Calculated properties

| compound | symmetry | case | lab value | method | remark | result |
|---|---|---|---|---|---|---|
| monoclinic N4OSeSi4 | Cm | neutral N self-interstitial (N_{i}), 30-atom supercell, referenced to the pure elements | - | PBE+D3(BJ) | doubtful: it includes the strain energy of another functional's geometry | defect formation energy 3.9 eV |
| orthorhombic Na2O2Pt | Immm | - | volume 13.71 Å³/atom (diffraction) | PET-OMAD-S (machine-learned potential) | - | V/N 14 Å³/atom |